According to SevenNet-l3i5 (machine-learned potential), 15R-zinc monosulfide has a cell volume per atom of 20.3 Å^3/atom. In experiments on ZnS (R3m), the volume is 19.85 Å³/atom (15-layer polytype, diffraction).
At the PBE+D3(BJ) level, Hf2 S4 Se2 Zr1 in P3m1, trigonal (+1% (0001) biaxial strain) shows a lattice parameter a of 3.688 angstrom, a lattice constant c of 17.48 angstrom, a density ρ of 5.926 g/cc, a mean nearest-neighbour distance of 2.581 angstrom, a shortest Hf–neighbor distance in the first coordination shell of 2.545 angstrom and a longest Hf bond length in the first coordination shell of 2.678 angstrom.
According to DFT-PBEsol, NbSiC2 in R3m has a cell volume per atom of 12.1 Å^3/atom.
According to HSE06@PBE, ordered W₀.₅Mo₀.₅Se₀.₅Te₁.₅ in P3m1, trigonal (sheared by +0.75% between the [11-20] and [1-100] axes) has a calculated energy band gap of 1.06 eV.
According to DFT-PBE, O6 Ru1 V3 in R3m, rhombohedral has a density ρ of 2.839 g/cc, a mean nearest-neighbour distance of 1.758 angstrom, a lattice parameter a of 6.076 angstrom and a lattice constant c of 19.20 angstrom.
According to DFT-PBE, ordered CdSe₀.₅Te₀.₅ in P3m1, trigonal (+0.75% (0001) biaxial strain) has a lattice parameter a of 4.552 angstrom, a lattice constant c of 7.352 angstrom, a density ρ of 5.431 g/cc, a mean nearest-neighbour distance of 2.732 angstrom, a shortest Cd–neighbor distance in the first coordination shell of 2.682 angstrom and a longest Cd bond length in the first coordination shell of 2.861 angstrom.
According to SevenNet-l3i5 (machine-learned potential), TiCrN2 in Pmm2 (on the lattice of TiWN2) (remark: without LO-TO splitting) has an ω_max(Γ) of 507 1/cm.
At the DFT-PBE level, ordered SrHf₀.₅Ti₀.₅O₃ in I4/m, tetragonal (+2% axial strain in the [110] direction) shows a cell volume per atom of 13.2 Å^3/atom.